Computed values

Calculations on TiNbSi4 (Amm2) with SevenNet-0 (machine-learned potential) yield a Hill shear modulus of 40.92 GPa and an isotropic Young's modulus in the Voigt–Reuss–Hill (VRH) scheme of 112.2 GPa.
With HSE06 hybrid DFT, we obtain for a 2D sheet of WS<sub>2</sub> a calculated min. direct gap of 2.470 eV.
Calculations on SnSi7 (Pm) with PET-OMat-S (machine-learned potential) yield a bulk modulus B<sub>0</sub> of 77 GPa.
With DFT (PBEsol), we obtain for orthorhombic CsSnClI<sub>2</sub> (Pmmm, #47) a bulk modulus B<sub>0</sub> of 19 GPa.
Calculations on monoclinic ordered Sn<sub>0.25</sub>Si<sub>0.75</sub>O<sub>2</sub> (C2, #5) with DFT (PBEsol) yield a m<sub>e</sub>* of 0.75 m0.
Calculations on Mn3NiN (P-4m2) with DFT (PBEsol) yield a DOS within ~0.4 eV of E<sub>F</sub> of 0.905 states/eV per atom and a largest local spin magnetic moment μ<sub>spin</sub> of 2.137 Bohr magnetons.
With MACE-MPA-0 (machine-learned potential), we obtain for orthorhombic Sr<sub>2</sub>ZrPbO<sub>6</sub> (Pmm2, #25) a formation energy per atom of -2.6 eV atom⁻¹.
With HSE06@PBE, we obtain for triclinic ordered Sn<sub>0.75</sub>Ge<sub>0.75</sub>Si<sub>1.5</sub>N<sub>4</sub> (P1, #1) a calculated min. direct gap of 4.087 eV.
With PET-OMat-S+D3(BJ) (machine-learned potential), we obtain for orthorhombic Ga<sub>2</sub>AlPAs<sub>2</sub> (Imm2, #44) a bulk modulus B<sub>0</sub> of 73 GPa.
Calculations on tetragonal VNbO<sub>4</sub> (I-4m2, #119) with DFT (PBEsol) yield a DOS within ~0.2 eV of E<sub>F</sub> of 0.571 states/eV per atom.
With DFT (PBE), we obtain for orthorhombic RbIn<sub>3</sub>C<sub>5</sub> (Amm2, #38) (remark: doubtful) a DOS within ~0.2 eV of E<sub>F</sub> of 0.354 states/eV per atom.
Calculations on cubic BaB<sub>6</sub> (Pm-3m, #221) with DFT (PBEsol) yield a volume of 11 Å³ per atom. Measurements on it find a volume of 11.11 Å³/atom (diffraction).